Simulation summary

BaInGeH (space group P3m1) by r2SCAN => net moment 0.0 μB/atom
Sc2MoO6 (space group P42/mnm) by r2SCAN+U => energy of formation -3.0 eV/atom
SrSCl (space group C2/m) by r2SCAN+U => volume 27 Å³/atom
Ti2Nb3Mo4 (space group I4/mmm) by r2SCAN => energy of formation -0.1 eV/atom
Ga4GeSb2Te (space group I-42m) by AMSET without the carriers' screening of phonons (r2SCAN's bands fitted to HSE06's, with spin-orbit coupling) => share of polar phonons in the pure crystal's scattering of holes at 300 K 82 %, ratio of the best axis's peak power factor with holes at 300 K by AMSET to the worst axis's at that doping 1.0, peak power factor with holes at 300 K by AMSET along the best axis 21.1 μW/(cm K²), conductivity with 10¹⁹ holes per cm³ at 300 K by AMSET 359 S/cm, mobility with 10¹⁹ holes per cm³ at 300 K by AMSET 224 cm²/(V s)
ScNiSn (space group P-62m) by r2SCAN => volume 18 Å³/atom; vs observed: ScNiSn (Pnma): volume = 18.03 Å³/atom (diffraction)
Li2GeTe3 (space group Cmc21) by AMSET without the carriers' screening of phonons (r2SCAN's bands fitted to HSE06's, with spin-orbit coupling) => mobility of electrons at 600 K by AMSET 14 cm²/(V s), peak power factor with electrons at 600 K by AMSET 7.5 μW/(cm K²), Seebeck coefficient with 10¹⁹ electrons per cm³ at 600 K by AMSET -416 μV/K, peak figure of merit with electrons at 600 K for an assumed lattice 0.39, mobility of electrons at 600 K by AMSET along the second-best axis 14 cm²/(V s), rate at which polar phonons scatter electrons in the pure crystal at 600 K 137.8 per ps
Pb2Ti3O8 (space group C2/m) by r2SCAN => density 6.31 g/cm³, energy above competing phases 26 meV/atom, cohesive energy 5.96 eV/atom
Nd2Ni2Cd (space group P4/mbm) by r2SCAN => energy of formation -0.3 eV/atom
inverse spinel magnesium orthostannate (space group Imma) by r2SCAN => lattice thermal conductivity in its best direction at 300 K by the Boltzmann equation in r2SCAN 29.16 W/(m K)
Ba4Nb25O40 (space group P2/m), (001) facet by r2SCAN => work function 4.4 eV
Sc2NCl2 (space group P-3m1) by rev-vdW-DF2 => density 3.41 g/cm³, energy above competing phases -48 meV/atom, states at Fermi level 0.29 per eV per atom